Calculated properties

We ran DFT-LDA on In3Al3AsSb5 (P3m1) and found that its V/N is 30.1 Å³/atom.
When zirconium titanium nickel silicide (Zr2TiNiSi4) (Pm) ((100)-plane biaxial strain: -4.5%) is calculated with DFT-LDA, the N(E) within ~0.2 eV of E_F is 0.529 states/eV per atom.
We ran revPBE+D3(BJ) on InAlPAs (P3m1) ((0001)-plane biaxial strain: -2.4%) and found that its ΔE vs. the undeformed cell is 13.24 meV per atom and its avg. in-plane stress (+ = tension) is -3.863 GPa.
We ran rev-vdW-DF2 on H2NiO2 (P-3m1) (at 2 GPa) and found that its highest spin magnetic moment among all atomic sites is 1.584 μB. When H2NiO2 (beta, brucite type, P-3m1) at ambient pressure is measured, the ordered moment is 2 μB (powder, for Ni, neutron diffraction).
We ran GGA-PBEsol on rhombohedral AlF3 ((0001) in-plane biaxial strain of +3%, no out-of-plane cell relaxation) and found that its calculated bandgap is 7.39 eV. When unstrained AlF3 (R-3c) is measured, the band gap is 11.0 eV (approximate value).
We ran GGA-PBE on Al5P3As2 (R3m) (remark: without LO-TO splitting) and found that its ω_max(Γ) is 452 1/cm.
We ran GGA-PBEsol on intermetallic TiCuAl2 (P4/mmm) (in the CoCuAl2 lattice) and found that its Debye temperature (elastic) is 581.2 K.
We ran WC on intermetallic CoCuAl (Fmmm) and found that its N(E) within ~0.2 eV of E_F is 0.565 states/eV per atom, its spin polarisation of the electronic states near the Fermi level is -51.61 % and its highest spin magnetic moment among all atomic sites is 1.201 μB.
When scandium aluminum nitride (ScAl3N4) (P3m1) is calculated with GGA-PBE, the formation energy from the elements is -1.40 eV/atom.
We ran HSE on α-PbO2-type MgH2 (Pca2_1 starting structure) and found that its calculated bandgap is 4.73 eV.
We ran rVV10 on Ga2TeSe (R3m) and found that its formation energy from the elements is -0.42 eV/atom.
We ran SevenNet-0 (machine-learned potential) on intermetallic Co3Cu3Sn2 (Pmm2) (+2.4% axial strain in the [100] direction) and found that its V/N is 13.6 Å³/atom.
We ran GGA-PBEsol on intermetallic Fe2CoNi (I-4m2) (-2.4% axial strain in the [110] direction) and found that its calculated bandgap is 0.00 eV.
When Sc3Y2Al3N8 (Cm) (-1.6% biaxial strain in the (010) plane) is calculated with r²SCAN, the longest N–X distance (X = first-shell neighbor) is 2.363 Å and the ε_⊥ (normal to the (010) plane) is 1.215 %.
When indium aluminum oxide (InAlO3) (P6_3/mmc) is calculated with r²SCAN, the calculated minimum direct energy gap is 3.353 eV.
When silver bromide (AgBr) (F-43m) is calculated with GGA-PBEsol, the crystallographic density D_x is 5.397 g cm⁻³, the avg. NN distance r_NN is 2.657 Å, the unit-cell edge length a is 6.136 Å and the average nearest-neighbor distance at the 4-coordinate Br site is 2.657 Å. Experiment gives AgBr (Fm-3m) a density of 6.5 g/cm³ (298 K).
When orthorhombic CaCl2 (Pnnm) is calculated with GGA-PBEsol, the shear modulus (VRH average) is 12.35 GPa, the Young's modulus E in the Hill approximation is 31.13 GPa, the Poisson's ratio (Hill) is 0.261, the v_L (polycrystal) is 4.117 km/s and the aggregate shear-wave velocity V_S is 2.343 km/s.
When bcc V (pressure: 3 GPa) is calculated with WC, the N(E) within ~0.2 eV of E_F is 1.683 states/eV per atom and the mean Fermi velocity ⟨v_F⟩ is 4.157 10⁵ m/s.
We ran r²SCAN on intermetallic LiIn (Pm-3m) and found that its formation energy from the elements is -0.35 eV/atom.
When Ga2AlAs3 (Imm2) is calculated with PET-OMat-S (machine-learned potential), the V/N is 23.7 Å³/atom.
We ran EAM (force field) on intermetallic Fe6CuNi (P4/mmm) and found that its shear modulus (VRH average) is 64.68 GPa, its Young's modulus E in the Hill approximation is 170.7 GPa, its elastic stiffness coefficient c11 is 277.4 GPa, its elastic stiffness coefficient c12 is 62.30 GPa, its elastic stiffness coefficient c13 is 136.9 GPa and its elastic stiffness coefficient c33 is 192.9 GPa.
We ran GGA-PBEsol on Fe5B2Si (I4/mcm) and found that its formation energy from the elements is -0.42 eV/atom.
We ran PBE+U on LiVP2O7 (P2_1) and found that its total magnetic moment per atom is 0.18 μB/atom.
When Be4Se3S (P-43m) (-1% biaxial strain in the (111) plane) is calculated with GGA-PBE, the minimum optical phonon frequency ω_min at the Γ point (imaginary modes negative) is 142.5 1/cm and the direction-averaged optical dielectric constant is 5.858.